Hf2ZnCaO6 [No. 123] by HSE -> calculated Eg 1.3 eV
NbLiNa2O4 [No. 187] by GGA-PBE -> enthalpy of formation -1.9 eV per atom
Mn3O4 [No. 227], at a pressure of 8 GPa by GGA-PBE -> total magnetic moment per atom 0.1 μB/atom [experiment: Mn3O4 (spinel) at ambient pressure: saturation moment per atom 0.264 μB]
Pb2Cs2Cl3Br3 [No. 115] by rSCAN (remark: doubtful: it includes the strain energy of another functional's geometry) -> enthalpy of formation -1.6 eV per atom
D023 Pd3Mn by GGA-PBE -> average DOS within approximately ±0.2 eV of the Fermi level 0.867 states/eV per atom, spin polarisation in the vicinity of the Fermi level -5.43 %, largest on-site spin moment 3.964 μ_B [experiment: ordered moment 4.1 μB (long-period Cu3Au-type superlattice, powder, for Mn, neutron diffraction)]
Ni2GeSi [No. 26] by GGA-PBEsol -> enthalpy of formation -0.5 eV per atom
InCo6AlN2 [No. 123] by PET-OMat-S (machine-learned potential) -> bulk modulus B 189 GPa
CoPdSe2 [No. 166], -2.4% biaxial strain parallel to (0001) by GGA-PBE -> out-of-plane strain ε⊥ for the (0001) orientation 1.346 %
Bi2MnTe4 [No. 166] by AM05 -> largest on-site spin moment 4.284 μ_B [experiment: ordered moment 4.04 μB (for Mn, 10 K, neutron powder diffraction)]
Ga4TeSe2S [No. 156], +1.5% biaxial strain parallel to (0001) by PBE+D3(BJ) -> a-axis length 3.877 angstrom, lattice constant c 15.69 angstrom, D_calc 4.849 g/cm³, nearest-neighbor distance averaged over all atoms 2.485 angstrom, minimum first-shell distance around S 2.437 angstrom, largest S–ligand distance in the first coordination shell 2.437 angstrom
MnS [No. 194], at a pressure of 7.5 GPa by GGA-PBEsol -> average DOS within approximately ±0.2 eV of the Fermi level 0.424 states/eV per atom, largest on-site spin moment 2.297 μ_B [experiment: MnS (α, Fm-3m) at ambient pressure: ordered moment 5 μB (for Mn, 4.2 K)]
CoPd2Ni [P3m1] by LDA -> average DOS within approximately ±0.2 eV of the Fermi level 1.250 states/eV per atom, avg. Fermi velocity vF 2.787 10⁵ m/s, spin polarisation in the vicinity of the Fermi level -67.51 %, largest on-site spin moment 1.862 μ_B